First-principles data

With VASP (PBE, rigid bands), we obtain for the H/Ge2/CN slab strained by +3% and hole-doped to 14.5×10¹² cm⁻² an energy-gap Stark shift of -44 meV and a gate bias (VG) of -1.22 V.
With VASP (PBEsol, Makov-Payne), we obtain for threefold vacancy in polar HfO2 at Δμ(O) = −2 eV a thermal ionisation energy of the first trapped electron of 1.85 eV, an optical ionization energy of the first trapped electron of 2.86 eV, a U parameter of the defect centre of 0.431 eV and a binding energy of 0.000 eV.
With r2SCAN, we obtain for LaCuSb2 (space group P4/nmm) a magnetic moment of 0.00 Bohr magnetons per atom.
With r²SCAN+rVV10, we obtain for NbVO2F6 (space group #38) a mass per unit volume of 3.89 g/cm3, a ΔE vs. competing phases of 9 meV/atom and an E_coh per atom of 5.35 eV atom⁻¹.
With r2SCAN, we obtain for rubidium palladium fluoride (Rb2PdF6) (space group #225) a self-trapping energy EST of a hole of 0.89 eV and a single-particle level of the hole polaron measured from the VBM of 1.89 eV.
Calculations on Y(SH)S (space group #11) with r2SCAN yield a formation energy of -1.57 eV atom⁻¹.
With r²SCAN+rVV10, we obtain for potassium lithium oxide (KLi3O2) (space group #157) a mass per unit volume of 2.27 g/cm3, a ΔE vs. competing phases of 45 meV/atom and an E_coh per atom of 3.68 eV atom⁻¹.
Calculations on InGaO2Cl2 (space group #13) with r²SCAN+rVV10 yield an electron effective mass for density of states calculations of 0.35 m_0, a lightest principal electron mass of 0.30 m_0, an effective electron mass mn* in the direction of largest mass of 0.44 m_0, an interband spacing to the next-higher band at the electron band edge of 2.10 eV, a hole density-of-states effective mass of 7.81 m_0 and a smallest principal effective mass of holes of 0.97 m_0.
Calculations on the (021) surface of BiSbBr4Cl2 (space group C2) with optB86b-vdW yield an E_surf of 0.20 J m⁻².
Calculations on the (10-17) surface plane of potassium zirconium selenide (KZrSe2) (space group #166) with r2SCAN yield an E_surf of 0.36 J m⁻².
Calculations on the (110) surface plane of ThIr intermetallic (space group #221) with PBE yield an E_surf of 0.82 J m⁻².
With r²SCAN+rVV10, we obtain for strontium indium phosphide (Sr3InP3) (space group #62) a magnetic moment of 0.00 Bohr magnetons per atom.
With r²SCAN+rVV10, we obtain for Tl2CaXeSe2 (space group #166) a formation energy of -0.98 eV atom⁻¹.
Calculations on the CsK2BN2(101) surface (space group #139) with r²SCAN+rVV10 yield an E_surf of 0.42 J m⁻².
With PBE, we obtain for LiLa2Ir (space group Fm-3m) a magnetic moment of 0.00 Bohr magnetons per atom.
With PBE, we obtain for the (331) surface plane of NaScPd2 intermetallic (space group #225) an E_surf of 0.80 J m⁻².
Calculations on the (110) surface plane of Y2IrAu2 intermetallic (space group #139) with r²SCAN+rVV10 yield an E_surf of 1.35 J m⁻².
Calculations on the (112) surface plane of BaAl4 intermetallic (space group #139) with r2SCAN yield an E_vac − EF of 3.55 eV.
With r²SCAN+rVV10, we obtain for lanthanum platinum phosphide (LaPtP) (space group #194) a formation energy of -1.54 eV atom⁻¹.
Calculations on the δ-Ni2Si(100) surface with RPBE yield a ΔE_C (RPBE) of 2.74 eV, a ΔE_O (RPBE) of 0.14 eV and a carbon adsorption energy minus oxygen adsorption energy calculated with the RPBE functional of 2.61 eV.
Calculations on the (010) surface of Li5Pt2 (space group Cmmm) with PBE yield an E_vac − EF of 3.10 eV.
Calculations on Ir5Ga4Sn intermetallic (space group #107) with r2SCAN yield a shear modulus of 55 GPa and a tensile modulus of 153 GPa.
Calculations on a Tl dopant on a Pb site in tetragonal CsPb2Cl5 (space group #140) with r²SCAN+rVV10, against HSE06's band edges yield a donor level below the CBM of 3.55 eV, an acceptor ionization energy of the dopant of 1.25 eV and a trap depth of the deepest defect level, relative to the nearest band edge of 1.25 eV.
With r2SCAN, we obtain for Na2ZnSi2O6 (space group #43) an atomic volume of 12.8 Å³/atom. In experiments on it, the volume is 12.87 Å³/atom (diffraction).